Calculated properties

formula  space group  functional  emission energy Eem of Mn²⁺ [eV]
monoclinic Ca1 Mg1 O6 Sr1 Te1  Pc, No. 7  a hybrid's calculation of manganese's light (HSE06 ΔSCF on r2SCAN+U's structure, scaled to measurement)  1.955